DFT results

Crystal  Symmetry  measured  Theory  Remark  Theoretical energy gap [eV]
Br1 I3 Th1  P4_1, no. 76  -  r2SCAN+rVV10  -  2.32
CsTl2TaO4  Imm2  -  HSE06  -  4.04
I1 O4 Tb3  Cmcm, no. 63  -  PBE  4f levels left out  4.26
Cr3 O8 Zn2  R-3m, no. 166  -  r2SCAN+U  -  0.27
H5As3O10  P1  -  r²SCAN  -  3.48
N2 Sr1 Ti1  P4/nmm, no. 129  band gap = 1.63 eV (polycrystal, optical absorption edge)  DD-r2SCANH with spin-orbit coupling  -  2.12
Cs1 Pb1 Sn1  P1, no. 1  -  r²SCAN  -  0.79
Mg4TeSe3  P-6m2  -  HSE06  -  1.56
uranium dialuminide  P6_3/mmc, no. 194  UAl2 (Fd-3m): band gap = 0 eV (a metal, no gap)  r²SCAN  -  0.00
Ag1 F7 Fe2  Cmc2_1, no. 36  -  r2SCAN+U  -  1.47
KReN2  R-3m  -  HSE06  -  0.46
Ba3 O7 Si2  R3m, no. 160  -  HSE06  -  4.11
6H-SiC  P63mc  band gap = 3.03 eV (6H, 300 K)  PBE  -  2.03
niobium tribromide  Pmmn, no. 59  -  r2SCAN+D4  -  0.48
Ga2 Hf1 Te4  R-3m, no. 166  -  HSE06  -  0.47
Rh4 Si4 Y3  I-43m, no. 217  -  r²SCAN  -  0.00
melilite-type strontium magnesium disilicate  -  optical gap = 7.0 eV (roughly, between 10 K and room temperature, from the excitation spectra of Eu²⁺)  HSE06  -  6.31
Ra2 S4 Si1  P2_1/m, no. 11  -  r2SCANh  -  4.36
Bi5 Tb3 Ti1  Imm2, no. 44  -  r2SCAN+rVV10  4f levels left out  0.00
AcSn2Br7  Pmn21  -  HSE06  -  3.23
Al1 Mg3 N3  R3m, no. 160  -  HSE06  -  3.20
K3Ba(C2)(CN)3  Amm2  -  r²SCAN  -  2.59
I1 Rh1 Te1  C2/m, no. 12  -  an optimally tuned hybrid with spin-orbit coupling  -  0.80
SiAsH  R3  -  evGW0  -  3.45
La1 O8 V2 Y1  I-4m2, no. 119  -  r²SCAN  -  3.39
Hg1 Pt1 Se3  R-3, no. 148  -  HSE06  -  1.13
samarium oxide  P6_322, no. 182  Sm2O3 (cubic, Ia-3): band gap = 5.0 eV  r²SCAN  4f levels left out  2.81
Co2 Cs1 O4  I4/mmm, no. 139  -  r2SCAN+U  -  0.00
nickel carbodiimide  P6_3/mmc, no. 194  -  HSE06  -  3.32
YBr3  R-3  -  HSE06+D3  -  4.86
CrSbS3  Pnma  band gap = 0.9 eV (resistivity against temperature)  HSE06  -  1.71
B2 Ge1 Mg2 Rh5  P4/mbm, no. 127  -  PBE  -  0.00